First-principles data

- InF3 (R-3c): PET-MAD (a learned potential that was trained on r²SCAN), at its own relaxed structure and not DFT's ΔH$_{f}$ -2.81 eV atom⁻¹; vs expt.: formation enthalpy = -1189 kJ/mol
- La4InSbS9 (P41212), on the r2SCAN structure: HSE06 with spin-orbit coupling calculated minimum direct band gap 3.15 eV; vs expt.: optical gap = 2.07 eV
- CdO (Fm-3m): vdW-DF-cx (remark: without LO-TO splitting) highest phonon wavenumber at q = 0 (without LO–TO splitting) 260 cm^-1; vs expt.: highest zone-centre phonon = 262 cm⁻¹ (rocksalt, infrared measurements)
- orthorhombic platinum monogermanide: PBE ΔH$_{f}$ -0.46 eV atom⁻¹; vs expt.: formation enthalpy = -91 kJ/mol, or -0.47 eV per atom (by direct synthesis calorimetry)